Task: estimate the MACE-MPA-0 (machine-learned potential) result for 1T-platinum ditelluride ((101̄0) biaxial strain, ε = -1.5%).
Answer: strain energy Es 3.321 meV/atom and ⟨σ∥⟩ (tension positive) -1.393 GPa

Task: estimate the PBE result for wurtzite aluminum antimonide ((101̄0) biaxial strain, ε = +1%) (remark: doubtful).
Answer: average electronic part of the relative permittivity 11.94
Measurements on unstrained AlSb (cubic, F-43m) find an electronic permittivity of 9.88.

Task: estimate the LDA result for Ta3C2Si (P63/mmc) (remark: doubtful: it includes the strain energy of another functional's geometry).
Answer: enthalpy of formation -0.60 eV per atom

Q: What does r2SCAN+D3(BJ) give for Sc6Se2Te7 (C2/m)?
A: The density ρ is 5.062 g cm⁻³, the average nearest-neighbor distance is 2.753 angstrom, the lattice parameter a is 7.051 angstrom, the unit-cell parameter b is 12.22 angstrom, the unit-cell edge length c is 10.30 angstrom and the β (conventional cell) is 102.5 °.

Task: estimate the MACE-MPA-0+D3(BJ) (machine-learned potential) result for ordered GaTe₀.₅Se₀.₅ (P6̄m2) (at a pressure of 2 GPa) (remark: without LO-TO splitting).
Answer: highest Γ-point phonon frequency 281 cm^-1

Q: What does LDA give for hafnium disilicide (I4/mmm)?
A: The DOS near EF (about ±0.2 eV) is 0.705 states/eV per atom and the Fermi-surface average of vF is 5.213 10⁵ m/s.

Task: estimate the MACE-MPA-0 (machine-learned potential) result for In₂Ga₂SbBi₃ (Pm).
Answer: mean atomic volume 29.8 Å³ per atom

Q: What does PBEsol give for LaTaO4 (P-4m2)?
A: The enthalpy of formation is -2.96 eV per atom.

Q: What does r²SCAN give for In2ScTiO6 (I4/m) (remark: doubtful: it includes the strain energy of another functional's geometry)?
A: The enthalpy of formation is -2.42 eV per atom.

Q: What does optB88-vdW give for CoSBr (Pmmn)?
A: The density of states at the Fermi energy is 0.204 states/eV per atom.

Task: estimate the optB88-vdW result for Ti₆C₅N (C2/m) (remark: doubtful: it includes the strain energy of another functional's geometry).
Answer: enthalpy of formation -1.17 eV per atom

Task: estimate the rigid-ion Morse (force field) result for γ-dicalcium silicate (under biaxial strain of +2% in the (100) plane, other dimensions fixed).
Answer: strain energy Es 7.861 meV/atom and ⟨σ∥⟩ (tension positive) 4.310 GPa

Q: What does PBEsol give for LaYAl₂O₆ (I4̄2m) ((001) biaxial strain, ε = -1.5%)?
A: The calculated bandgap energy is 3.46 eV.

Q: What does PBE0@PBE give for Y₂InN₃ (Immm)?
A: The calculated bandgap energy is 3.13 eV.

Task: estimate the TPSS result for β-silicon nitride (remark: doubtful: it includes the strain energy of another functional's geometry).
Answer: energy per atom referenced to the P31c structure -0.21 meV/atom

Task: estimate the rigid-ion Morse (force field) result for GeZr2O6 (C222) (remark: without LO-TO splitting).
Answer: highest Γ-point phonon frequency 1044 cm^-1

Task: estimate the r²SCAN result for ordered Hf₀.₂₅Zr₀.₇₅O₂ (Amm2) ((010) biaxial strain, ε = -1%) (remark: doubtful).
Answer: mh* (harmonic average over directions) 1.551 m0

Task: estimate the PBE result for magnesium titanate (C2/m) ((001) biaxial strain, ε = +2%) (remark: doubtful).
Answer: electron effective mass m* 4.11 m0

Q: What does rSCAN give for WMoN2 (P-3m1)?
A: The DOS near EF (about ±0.2 eV) is 0.432 states/eV per atom and the Fermi-surface average of vF is 7.528 10⁵ m/s.

Task: estimate the PBEsol result for PbZn₂N₂ (P3̄m1).
Answer: calculated bandgap energy 0.00 eV

Task: estimate the PBE+D3(BJ) result for silver indium telluride (P4̄m2).
Answer: mean atomic volume 33.4 Å³ per atom
In experiments on AgInTe2 (I-42d), the volume is 33.02 Å³/atom (diffraction).

Task: estimate the GFN1-xTB (tight binding) result for In₄P₂AsBi (R3m).
Answer: incompressibility 53 GPa

Task: estimate the PBE result for alpha-CsCl (Pm-3m) (-1.5% biaxial strain in the (111) plane).
Answer: wavenumber of the lowest-lying optical phonon at the Brillouin zone centre (negative if imaginary) 67.11 cm^-1 and average electronic part of the relative permittivity 2.770
In the lab, unstrained CsCl (Pm-3m) shows an electronic permittivity of 2.6 (table mostly at 300 K).

Task: estimate the PBEsol result for HfWO₅ (I4mm) (at a pressure of 20 GPa).
Answer: calculated bandgap energy 1.39 eV